Calculated properties

- rock-salt NaCl (Fm-3m): DFT-PBEsol volume 22.1 Å³/atom [measured: volume = 22.43 Å³/atom (diffraction)]
- hexagonal LaPtIn (P-62m, #189): PET-MAD-S 1.6 (machine-learned potential) volume 23.9 Å³/atom
- Ge2BiSbTe5 (Cm): PET-MAD-S 1.6 (machine-learned potential) volume 32.8 Å³/atom
- rutile rhodium dioxide: SevenNet-l3i5 (machine-learned potential) volume 10.8 Å³/atom
- WC-type tantalum monocarbide: MACE-MPA-0 (machine-learned potential) volume 11.6 Å³/atom [measured: TaC (Fm-3m): volume = 11.04 Å³/atom (diffraction)]
- monoclinic tantalum tetrachloride (C2/m, #12): MACE-MPA-0+D3(BJ) (machine-learned potential) volume 24.6 Å³/atom [measured: volume = 24.57 Å³/atom (diffraction)]
- monoclinic Cd2Zn2Se3Te (Cm, #8): Stillinger-Weber (force field) volume 26.5 Å³/atom
- bcc iron: CHGNet 0.3.0 (machine-learned potential) volume 11.5 Å³/atom [measured: volume = 11.76 Å³/atom (298 K, diffraction)]
- MnP-type PdSi (Pnma): DFT-PBEsol volume 14.6 Å³/atom [measured: volume = 14.51 Å³/atom (diffraction)]
- cubic Mo3Ru (Fm-3m, #225): RPBE volume 15.6 Å³/atom
- M-type lutetium tantalate (C2/c, #15): MACE-MPA-0 (machine-learned potential) volume 12.0 Å³/atom [measured: LuTaO4 (P2/c): volume = 11.92 Å³/atom (diffraction)]
- face-centered cubic elemental silver: DFT-PBEsol volume 16.7 Å³/atom [measured: volume = 17.06 Å³/atom (diffraction)]